K3AgAu2Cl6 [C2/m] was studied in r2SCAN (remark: doubtful), where its hole mass (harmonic mean over directions) equals 2.839 m_e.

HfRh [P21/m] was studied in HSE06 (remark: doubtful), where its volume equals 17.5 Å³/atom. When HfRh (Pm-3m) is measured, the volume is 16.80 Å³/atom (diffraction).

YLa₃Se₆ [P3m1, No. 156] was studied in HSE06, where its density equals 5.542 g/cm³, its mean distance to the nearest neighbour equals 2.955 Å, its lattice constant a equals 4.759 Å, its lattice constant c equals 14.96 Å and its mean distance from the Se site to its first shell of neighbours equals 3.196 Å.

Within BEEF-vdW, Ga₃In₃SSe₅ [Cm, No. 8] (remark: doubtful: it includes the strain energy of another functional's geometry) is found to have a formation energy of -0.53 eV/atom.